DFT results

Formula; Symmetry; System; Theory; Remark; Net magnetic moment [μB/atom]; experiment
VFeF6; P4_2/mcm; -; r2SCAN; -; 0.38; -
Cs2CoS2; Ibam; -; PBEsol; -; 0.60; -
Pb2FeBiO6; Fm-3m; under 7.5 GPa pressure; PBE; "not the ground state; doubtful: the k-mesh, or the interpolation on it, may be too coarse"; 0.29; -
VSn2PtS8; -; 2D sheet, biaxial strain ε_∥ = +1.6%; r2SCAN; -; 0.08; -
Fe3AlH; Pm-3m; -; PBEsol; -; 1.22; -
NiSnBr6; R3; -; LDA (VWN); -; 0.25; -
PdMnTe2Se2; P2/m; -; LDA; -; 0.39; -
gadolinium nitride; Fm-3m; under biaxial strain of -0.5% in the (110) plane; PBE; -; 3.50; unstrained GdN (Fm-3m): saturation moment per atom 3.5 μB
Y2Fe2O5; Pbam; -; PBE+U; -; 0.00; -
TiCo6Si6; P6/mmm; -; PBEsol; -; 0.04; -
LaCrGe3; P6_3/mmc; -3% axial strain in the [11-20] direction; PBE; -; 0.27; unstrained LaCrGe3 (hexagonal, P63/mmc): saturation moment per atom 0.25 μB
ScBiFe2O6; C2/m; -; r2SCAN; -; 0.56; -
KMnS2; C2/c; +0.8% axial strain in the [100] direction; PBE; -; 0.50; -
CaFeOS; Cmc2_1; -; PBE; -; 0.00; -
Fe3PtB2; Fmm2; in the unit cell of Fe3NiB2; PBEsol; -; 0.89; -
PtFe2; P-3m1; -; AM05; -; 1.93; -
AgInV2O6; P4/mmm; -; PBE; doubtful; 0.09; -
FeNiH4; Cmmm; -; optB88-vdW; -; 0.38; -
CoFe; P-6m2; under biaxial strain of -1.5% in the (0001) plane; PBE; -; 2.02; unstrained CoFe (CsCl type (B2), Pm-3m): saturation moment per atom 2.35 μB (atomically ordered)
MgMnC2O6; R-3; -; r2SCAN+rVV10; -; 0.50; -
titanium arsenide; P6_3/mmc; -; PBEsol; -; 0.14; -
RuIr4Co3; P2; +4.5% [001]/[010] shear strain; PBE; -; 0.59; -
Co4GaAlO7; P6_3/mmc; -; PBE+U; -; 0.00; -
Fe2CoPd; P4/mmm; -; PBE; -; 1.94; -
Ru3Si; Fm-3m; -; WC; -; 0.42; -
MnPBr; Pca2_1; ferromagnetic order; AM05; -; 0.34; -
Ca3Fe2MnO8; P2_1; -; PBE+U; -; 0.00; -
Tl2MnCoBr6; P-3m1; under biaxial strain of +2.25% in the (0001) plane; PBE; -; 0.79; -
RuAg; P-6m2; -; r2SCAN; doubtful; 0.73; -
NbV6Fe6C8; P6/m; -; PBE; -; 0.04; -
O3-potassium chromium disulfide; -; -; PBEsol+U; -; 0.75; -
NiAg; R-3m; -; vdW-DF2; -; 0.19; -